We ran DFT (r2SCAN) on Na9Cr5O10 in P-3m1 and found that its volume is 12.8 Å³ per atom.
We ran DFT (r2SCAN) on SrPo3 in I4/mmm, no. 139 and found that its volume is 39.9 Å³ per atom.
When ThSn2N in Cmcm is calculated with r2SCAN+rVV10, the volume is 24.2 Å³ per atom.
We ran r2SCAN+U on CoMnIn2O6 in R3 and found that its volume is 11.1 Å³ per atom.
As measured, ZnBaPF (P4/nmm) has a volume of 20.42 Å³/atom (293 K, diffraction). When ZnBaPF in P4/nmm, no. 129 is calculated with hybrid DFT (HSE06), the volume is 20.5 Å³ per atom.
Measurements on WO3 (P21/c) find a volume of 13.22 Å³/atom (diffraction). We ran r2SCAN+U on WO3 in P6, no. 168 and found that its volume is 14.2 Å³ per atom.
When Be13ZnS15 in P3m1, no. 156 is calculated with DFT (r2SCAN), the volume is 14.9 Å³ per atom.
As measured, TiIr (P4/mmm) has a volume of 14.74 Å³/atom (diffraction). When TiIr in Cmmm is calculated with DFT (r2SCAN), the volume is 14.8 Å³ per atom.
When ruarsite (RuAsS) in P21/c is calculated with r2SCAN+rVV10, the volume is 16.1 Å³ per atom.
We ran r2SCAN+rVV10 on Bi3Lu4 in I-43d, no. 220 and found that its volume is 27.5 Å³ per atom.
When BiDyO2Cl2 in Pmma, no. 51 is calculated with hybrid DFT (HSE06), the volume is 18.9 Å³ per atom.
When Ta7Cu3O19 in P6_3/mcm, no. 193 is calculated with r2SCAN+U, the volume is 11.4 Å³ per atom.
We ran DFT (r2SCAN) on BeTi4O9 in C2/c and found that its volume is 10.1 Å³ per atom.
Experiment gives Ca4Al6O13 (I-43m) a volume of 15.12 Å³/atom (diffraction). We ran DFT (r2SCAN) on Ca4Al6O13 in I-43m and found that its volume is 14.8 Å³ per atom.
We ran r2SCAN+U on Cs2TlCuO2 in C2/c and found that its volume is 27.1 Å³ per atom.
When Sn2Li2TeSe2 in R-3m, no. 166 is calculated with r2SCANh, the volume is 25.1 Å³ per atom.